[rVV10] CaCrCoC2 (space group I-4m2, no. 119), FM configuration (remark: doubtful): largest on-site spin moment = 0.360 μ_B
[AM05] A-site-ordered perovskite SrCu3Sn4O12: largest on-site spin moment = 0.554 μ_B
[OFR2] Ca2MnO3 (space group Immm, no. 71), +3.6% [010] uniaxial strain, lateral dimensions fixed: largest on-site spin moment = 4.434 μ_B
[PBEsol+U+SOC] neptunium tribromide (space group P63/m, no. 176), (0001) in-plane biaxial strain of +2.4%: largest on-site spin moment = 3.687 μ_B, maximum on-site orbital magnetic moment (absolute value) = 2.685 μ_B
[DFT (LDA)] NaFe2BiO6 (space group R3, no. 146), AFM stacking of FM (0001) layers: largest on-site spin moment = 3.429 μ_B
[hybrid DFT (HSE06)] CoAl2SO8 (space group Cmmm, no. 65), (001) in-plane biaxial strain of +1.6%: largest on-site spin moment = 0.928 μ_B, average in-plane normal stress (+ tensile, − compressive) = 6.731 GPa
[hybrid DFT (HSE06)] ordered AmOBr0.5Cl0.5 (space group P4mm, no. 99), +3% biaxial strain parallel to (100), zero out-of-plane strain: largest on-site spin moment = 5.978 μ_B
[DFT (r2SCAN)] FePd2Cu (space group I4/mmm, no. 139), FM configuration: largest on-site spin moment = 3.443 μ_B
[hybrid DFT (HSE06)] LaCoNb2O7Br (space group P4/mmm, no. 123): largest on-site spin moment = 2.698 μ_B
[GAM] ilmenite NiTiO3 (space group R-3) (remark: not the ground state): largest on-site spin moment = 1.505 μ_B; vs experimental value: ordered moment = 2.2 μB (trigonal, for Ni, 4.2 K)
[PBEsol+U] TlCrIO6 (space group C2, no. 5), FM configuration: largest on-site spin moment = 1.748 μ_B
[HISS] MnNb2Se6 (space group C2/m, no. 12) (remark: not the ground state): largest on-site spin moment = 3.871 μ_B
[PBEsol+SOC] 2H-cuprous chromite, FM configuration: largest on-site spin moment = 2.816 μ_B, maximum on-site orbital magnetic moment (absolute value) = 0.030 μ_B; vs experimental value: CuCrO2 (R-3m): ordered moment = 2.8 μB (for Cr, give or take 0.2, the largest moment of an elliptical helix, at 5 K, by neutron diffraction, on a single crystal)
[hybrid DFT (HSE06)] NiRe2O8 (space group P-3), spins parallel: largest on-site spin moment = 1.746 μ_B
[PBE+U] LiNi2Ga3O8 (space group Cm): largest on-site spin moment = 1.810 μ_B
[HISS] CdCrSi4O10 (space group P4/ncc), on the lattice of MgCrSi4O10: largest on-site spin moment = 3.231 μ_B
[v2-sregTM] SrVF6 (space group R-3m, no. 166): largest on-site spin moment = 0.929 μ_B
[DFT (PBEsol)] AmBi (space group R-3m, no. 166): largest on-site spin moment = 6.326 μ_B
[DFT (r2SCAN)] iron (space group Fm-3m, no. 225), uniaxially strained by +1.5% along [111] (remark: doubtful): largest on-site spin moment = 2.939 μ_B, strain energy per atom = 1.905 meV per atom, uniaxial stress (+ tensile, − compressive) = 2.951 GPa; vs experimental value: unstrained Fe (fcc, Fm-3m): ordered moment = 0.7 μB (for Fe, metastable fcc phase)
[HSEsol] VSn2PtSe8 (space group P3m1), -0.8% uniaxial strain along [0001]: largest on-site spin moment = 1.591 μ_B
[DFT (r2SCAN)] LaCu2O4 (space group I41/a, no. 88): largest on-site spin moment = 0.343 μ_B
[MS2] inverse trirutile Cr2TeO6, magnetic ordering: ferromagnetic: largest on-site spin moment = 2.809 μ_B; vs experimental value: Cr2TeO6 (tetragonal, P42/mnm): ordered moment = 2.5 μB (for Cr, neutron diffraction)
[rev-vdW-DF2] V2MoSe6 (space group P-6m2), +2% uniaxial strain along [11-20]: largest on-site spin moment = 0.841 μ_B, strain energy per atom = 3.298 meV per atom, uniaxial stress (+ tensile, − compressive) = 2.542 GPa
[DFT (r2SCAN)] Mn4HgS4Te (space group Cm, no. 8): largest on-site spin moment = 4.473 μ_B
[revTPSS] La2NiSnO6 (space group P4/mmm, no. 123) (remark: doubtful): largest on-site spin moment = 1.453 μ_B
[HSE06+SOC] Ge8H24N6NiO4 (space group P-1, no. 2): largest on-site spin moment = 1.653 μ_B, maximum on-site orbital magnetic moment (absolute value) = 0.141 μ_B
[hybrid DFT (HSE06)] ScMnAsO (space group P4/nmm, no. 129), FM configuration: largest on-site spin moment = 2.848 μ_B
[N12-SX] Cs2FeBrF6 (space group I4/mmm, no. 139), AFM stacking of FM (001) layers: largest on-site spin moment = 4.235 μ_B
[DFT (r2SCAN)] SrCaIrGaO6 (space group Cm, no. 8): largest on-site spin moment = 1.102 μ_B
[DFT (r2SCAN)] KSmSe2 (space group R-3m, no. 166), uniaxially strained by +2% along [11-20]: largest on-site spin moment = 5.016 μ_B
[rVV10] C6H15Cl3CuN2O (space group Pna21), at 0.5 GPa: largest on-site spin moment = 0.560 μ_B
[DFT (r2SCAN)] RaMoF6 (space group R-3m, no. 166), (11-20) in-plane biaxial strain of +1%: largest on-site spin moment = 1.706 μ_B, average in-plane normal stress (+ tensile, − compressive) = 0.740 GPa